- La3N6Ta2, (101) film, thickness of about 12 Å, with substitution of the outermost Ta by Cr: GGA-PBEsol magnetic moment per atom 0.1 Bohr magnetons per atom
- Cu4Y (I4/mmm, no. 139): PET-OMAD-S (machine-learned potential) cell volume per atom 15 Å3/atom
- ordered Si0.25Ge0.75SSe (P1, no. 1): DFT-LDA (remark: doubtful: it includes the strain energy of another functional's geometry) mixing enthalpy with respect to P21/c SiSSe and P21/c GeSSe -0.915 meV per atom
- cubic double perovskite AlNbO6Sr2, Y_Nb center, site fraction 1/4: r²SCAN a 7.879 angstrom, mean dopant-site bond length (CN = 6) 2.160 angstrom, atomic volume change ΔΩ/Ω0 3.580 %
- C2CsCu (P4_2/mmc, no. 131), V_Cu^0 center, 32-atom host supercell: r2SCAN+D3(BJ)-ATM total spin magnetic moment of the cell 0.909 μB
- Mg3WRh4 (I4/mmm): HSE average DOS within approximately ±0.2 eV of the Fermi level 0.185 states/eV per atom
- MoSi2Ti2 (P4/mbm, no. 127), Cr_Mo center, site fraction 1/6: GGA-PBEsol substitution energy 0.6 eV
- Tl2TcCl6 (Fm-3m): MS-PBEl average DOS within approximately ±0.4 eV of the Fermi level 0.839 states/eV per atom
- Al4CN3Zr8 (P-3m1, no. 164), Si_Al center (site 2 of 2), site fraction 1/12: rev-vdW-DF2 average DOS within approximately ±0.4 eV of the Fermi level 0.377 states/eV per atom
- ordered MoReS2.5Te0.5Se (Pm, no. 6): HSE06+D3(BJ) cell volume per atom 18 Å3/atom
- ilmenite-type O3SnZn, Y_Sn center, site fraction 1/8: HSE calculated width of the largest electronic gap close to EF 3.022 eV, calculated energy separation between the highest filled and lowest empty states 0.000 eV, total spin magnetic moment of the cell 1 μB, maximum site-projected spin moment 0.149 μB [observed: undoped O3SnZn (R-3): band gap 3.7 eV (powder, optical absorption)]
- HfNbPtS6 (P3m1), neutral Pt-on-Nb antisite, 36-atom cell: r2SCAN+D3(BJ) average DOS within approximately ±0.4 eV of the Fermi level 0.217 states/eV per atom
- ClF2GeK (P2_1/m, no. 11): DFT-LDA (remark: doubtful) orientationally averaged effective hole mass (harmonic average) 0.914 mₑ
- GaNbZn (P4/nmm, no. 129), (100)-oriented surface, 9.2 Å slab: HISS workfunction 4.4 eV
- AgMg2Ni (P4/mmm, no. 123): mBEEF average DOS within approximately ±0.2 eV of the Fermi level 0.452 states/eV per atom, avg. Fermi velocity vF 6.480 10⁵ m/s
- Ag2Mg6Pt (P-3m1, no. 164), (10-11)-oriented surface, 14.7 Å slab: mBEEF average DOS within approximately ±0.2 eV of the Fermi level 0.388 states/eV per atom
- Sc3IrO6 (R-3), Y substituting for Sc, 1 in 12: r²SCAN a 8.913 angstrom, c lattice constant 10.40 angstrom, mean dopant-site bond length (CN = 6) 2.244 angstrom, atomic volume change ΔΩ/Ω0 1.398 %
- F6NaRb2Rh (Fm-3m, no. 225), (110)-oriented surface, 12.0 Å slab: r2SCAN+D3(BJ) VBM depth below vacuum 5.4 eV
- MgBi2O6 (P42/mnm), Zr substituting for Bi, 1 in 8: r²SCAN calculated width of the largest electronic gap close to EF 0.473 eV, calculated energy separation between the highest filled and lowest empty states 0.000 eV [observed: MgBi2O6 (P42/mnm): band gap 1.8 eV (approximate, n-type conducting)]
- H6MnNaRb2 (P-3m1, no. 164): MACE-MPA-0+D3(BJ) (machine-learned potential) elastic constant C44 3.86 GPa, isotropic Poisson ratio (VRH) 0.280, longitudinal wave speed cL in a polycrystal 3.431 km s⁻¹, vt (polycrystal) 1.896 km s⁻¹, Debye temperature from elastic wave velocities 248.1 K
- Ni2YZn3 (P6/mmm, no. 191), Zn_Y^0 center, 36-atom supercell, referenced to the pure elements: MACE-MPA-0 (machine-learned potential) E_form 2.1 eV
- AlSe (Cm, no. 8): MACE-MPA-0+D3(BJ) (machine-learned potential) cell volume per atom 25 Å3/atom
- CoIr3Ni3Ru5 (Imm2, no. 44): PET-OMat-S (machine-learned potential) vt (polycrystal) 3.041 km s⁻¹, Debye temperature from elastic wave velocities 428.7 K
- antiperovskite Ba3OSn, Br_O center, site fraction 1/8: MACE-MPA-0 (machine-learned potential) substitution energy 3.8 eV
- Cd4MnS4Se (I-4, no. 82), (100)-oriented surface, 9.2 Å slab: GGA-PBEsol surface energy per unit area 0.6 J m⁻²
- B20 AlPt (P2_13, no. 198), Co_Al center, site fraction 1/16: r²SCAN average DOS within approximately ±0.4 eV of the Fermi level 0.273 states/eV per atom, spin polarisation of the electronic states near the Fermi level 4.52 %, total spin magnetic moment of the cell 2.401 μB, maximum site-projected spin moment 2.235 μB
- Hf2NiP (P2_1/m, no. 11): r2SCAN+rVV10 calculated VBM–CBM gap 0.0 eV
- OsOBrCl (C2/c): r2SCAN+D3(BJ) crystal density 6.693 g/cc, avg. NN distance rNN 2.159 angstrom, a 5.206 angstrom, lattice constant b 11.72 angstrom, c lattice constant 5.230 angstrom, β (conventional cell) 90.50 °
- HfMgNi4 (F-43m, no. 216), V_Ni^0 center, 24-atom supercell, referenced to the pure elements: TPSS (remark: doubtful: it includes the strain energy of another functional's geometry) E_form 2.1 eV
- CuTa2O6 (P-1), (001) surface, 5.9 Å film: r²SCAN (remark: not the ground state) surface energy per unit area 1.4 J m⁻²
- In3GaP3Sb (Amm2), (010) surface, 20.9 Å film: DFT-LDA (remark: doubtful: the gap is so narrow that the bands may be crossed or inverted) calculated smallest valence-to-conduction band gap at the same k-point 0.118 eV
- CFeY2Zn (P4/mmm, no. 123), Ni_Fe center, site fraction 1/6: r²SCAN a 4.968 angstrom, c lattice constant 3.627 angstrom, mean dopant-site bond length (CN = 2) 1.833 angstrom, atomic volume change ΔΩ/Ω0 0.256 %